## Ca5VO6 (space group C2/m, monoclinic)
DFT-r2SCAN results
remark: not the ground state
magnetic moment: 0.25 μB/atom

## Mn5S2Te3 (space group R3m)
DFT-r2SCAN results
remark: not the ground state
magnetic moment: 2.50 μB/atom

## ZrVI6 (space group P-31m, trigonal)
v2-sregTM results
remark: not the ground state
magnetic moment: 0.38 μB/atom

## V6PdSb (space group Pm-3)
DFT-PBEsol results
remark: doubtful: two programs disagree under PBEsol
magnetic moment: 0.11 μB/atom

## EuC2 (space group I4/mmm), +3% biaxial strain in the (001) plane, other dimensions held
DFT-PBEsol results
magnetic moment: 2.26 μB/atom
measured: unstrained EuC2 (C2/c): saturation moment per atom = 2.233 μB (ceramic, 2.5 K, vibrating sample magnetometry up to 14 T)

## MnHgCl2 (space group C2/m, monoclinic)
SOGGA results
magnetic moment: 0.00 μB/atom

## Pd8NiPt (space group Cmmm, orthorhombic)
DFT-r2SCAN results
remark: doubtful
magnetic moment: 0.42 μB/atom

## CoMn3Ni4 (space group P4/mmm)
WC results
remark: not the ground state
magnetic moment: 1.01 μB/atom

## FeCoNi2 (space group P4/mmm), +2% biaxial strain in the (001) plane, other dimensions held
OFR2 results
magnetic moment: 1.44 μB/atom

## MnSi2 (manganese disilicide) (space group P6422, hexagonal), with the lattice vectors of VSi2
LDA+SOC results
magnetic moment: 0.33 μB/atom

## Be3Mn3Se4Te2 (space group P3m1)
DFT-r2SCAN results
remark: not the ground state
magnetic moment: 1.25 μB/atom

## corundum-type V2O3 (space group R-3c), -1.2% biaxial strain in the (10-10) plane
OFR2 results
magnetic moment: 0.80 μB/atom